Calculated properties

- tetragonal RbMnSb [#129]: PBEsol cell volume per atom 29.7 A^3/atom; vs measured: volume 31.60 Å³/atom (diffraction)
- tetragonal MgZn2Te3 [#115], +2.25% shear strain between [100] and [001]: PBEsol reciprocal of the direction-averaged inverse hole effective mass 0.285 mₑ, energy relative to the unstrained structure 1.065 meV per atom, shear stress 0.505 GPa
- tetragonal Au2Cu2BiSb [#107]: PBEsol c-axis resistivity–mean free path product 10.74 10⁻¹⁶ Ω m²
- rock-salt germanium carbide, +1.5% biaxial strain in the (001) plane: r2SCAN (remark: doubtful) lowest optical-branch frequency at the BZ center (negative for an imaginary mode) -143.9 1/cm
- GePbCSn [P-4m2], -2.4% biaxial strain in the (001) plane, other dimensions held: PBE mean nearest-neighbour (NN) spacing 2.407 Å, minimum first-shell distance around Sn 2.264 Å, largest Sn–ligand distance in the first coordination shell 2.585 Å
- CeMg2Si2-type BaPd2As2: PBE lattice parameter a 4.412 Å, lattice parameter c 5.778 Å, ρ 7.383 g/cm^3, mean nearest-neighbour (NN) spacing 2.761 Å; vs measured: a = 4.346, c = 5.758 Å (CeMg2Si2 type)
- orthorhombic Ta2VC3 [#71], +0.75% biaxial strain in the (100) plane: LDA cell volume per atom 10.2 A^3/atom
- tetragonal sodium perrhenate [#88], +1.2% biaxial strain in the (001) plane: PBEsol lattice parameter a 5.448 Å, lattice parameter c 11.43 Å, ρ 5.349 g/cm^3, mean nearest-neighbour (NN) spacing 1.874 Å, minimum first-shell distance around O 1.752 Å, largest O–ligand distance in the first coordination shell 1.752 Å; vs measured: unstrained NaReO4 (I41/a): density 5.39 g/cm³; unstrained NaReO4 (scheelite type, I41/a): a = 5.36, c = 11.72 Å
- tetragonal silica [#139], at 6 GPa: PBE+D3 average electron effective mass 1.28 mₑ; vs measured: SiO2 (amorphous): electron mass 0.5 m_e (film, tunnelling effective mass, thermally grown thin oxide, Fowler-Nordheim tunnelling)
- monoclinic Ti4PtPd3Si8 [#6], +1.2% shear strain between [010] and [001]: PBE DOS within ~0.4 eV of EF 0.488 states/eV per atom, energy relative to the unstrained structure 0.402 meV per atom, shear stress 0.715 GPa
- orthorhombic MgGeSb2 [#33]: PBE reciprocal of the direction-averaged inverse hole effective mass 0.102 mₑ
- TiPtSe2Te2 [P-3m1], at 4 GPa: PBEsol net magnetic moment μ 0.00 μ_B/atom
- rhombohedral NbPCl [#160]: SevenNet-l3i5 (machine-learned potential) (remark: doubtful: it includes the strain energy of another functional's geometry) heat of formation -0.67 eV atom⁻¹
- wurtzite lithium chloride, +1.6% uniaxial strain along [0001]: GW (G0W0@LDA) calculated lowest direct bandgap 8.840 eV; vs measured: unstrained LiCl (Fm-3m): optical gap 8.6 eV (lowest absorption peak)
- rhombohedral TaNiSi4 [#166]: MACE-MPA-0 (machine-learned potential) (remark: without LO-TO splitting) top zone-centre optical mode 381 1/cm
- cubic AuAgCd2 [#225]: PBEsol lowest optical-branch frequency at the BZ center (negative for an imaginary mode) 85.48 1/cm
- Be2RuPt [P4/mmm], +2.4% shear strain between [100] and [001]: PBEsol DOS within ~0.2 eV of EF 0.594 states/eV per atom, average electron speed at the Fermi level 4.947 10⁵ m/s, energy relative to the unstrained structure 2.155 meV per atom, shear stress 2.672 GPa
- rhombohedral CoNiO2 [#166], +1.5% uniaxial strain along [0001]: PBEsol DOS within ~0.2 eV of EF 0.561 states/eV per atom, average electron speed at the Fermi level 1.551 10⁵ m/s, spin polarisation in the vicinity of the Fermi level -98.60 %, maximum local spin moment 2.299 Bohr magnetons, energy relative to the unstrained structure 0.804 meV per atom, uniaxial normal stress (compression negative) 2.411 GPa
- monoclinic AgCuAsS3 [#9]: MACE-MPA-0 (machine-learned potential) (remark: without LO-TO splitting) top zone-centre optical mode 326 1/cm
- Ruddlesden-Popper barium orthoplumbate, +5.4% shear strain between [001] and [110]: PBE (remark: without LO-TO splitting) top zone-centre optical mode 519 1/cm
- ScGa2AlO6 [R3]: HSE03 calculated lowest direct bandgap 5.638 eV
- monoclinic Sc5Al2N7 [#12], -1% biaxial strain in the (001) plane: PET-OMat-S (machine-learned potential) energy relative to the unstrained structure 3.086 meV per atom, ⟨σ∥⟩ (tension positive) -4.673 GPa
- ScInGa2Al2N6 [Cm], -0.5% biaxial strain in the (100) plane: PBEsol cell volume per atom 12.1 A^3/atom
- alpha-zirconium, +3% biaxial strain in the (10-10) plane: MACE-MPA-0 (machine-learned potential) (remark: without LO-TO splitting) top zone-centre optical mode 85 1/cm
- In2Al2BN5 [R3m], at 12 GPa: PBE lattice parameter a 3.122 Å, lattice parameter c 39.23 Å, ρ 5.482 g/cm^3, mean nearest-neighbour (NN) spacing 1.811 Å, minimum first-shell distance around N 1.460 Å, largest N–ligand distance in the first coordination shell 2.115 Å
- Li2InAlS4 [I-4]: PBE reciprocal of the direction-averaged inverse hole effective mass 0.755 mₑ
- LaYRu6Sn4 [P6/mmm]: BLYP DOS within ~0.4 eV of EF 1.126 states/eV per atom, spin polarisation in the vicinity of the Fermi level -12.61 %, maximum local spin moment 0.333 Bohr magnetons
- GeCrTe3, isolated sheet: TPSS VBM depth below vacuum 4.97 eV
- monoclinic SnSi2O6 [#5], +0.75% biaxial strain in the (001) plane: PBEsol largest O–ligand distance in the first coordination shell 1.648 Å, strain perpendicular to the (001) plane -0.298 %
- cubic Fe4Co3Pd [#229]: PET-OMat-S (machine-learned potential) heat of formation 0.04 eV atom⁻¹
- orthorhombic Fe3Co5 [#25]: PET-OMat-S (machine-learned potential) lowest optical-branch frequency at the BZ center (negative for an imaginary mode) 142.6 1/cm
- AgAl2NbCo8 [P3m1]: PBEsol calculated energy band gap 0.00 eV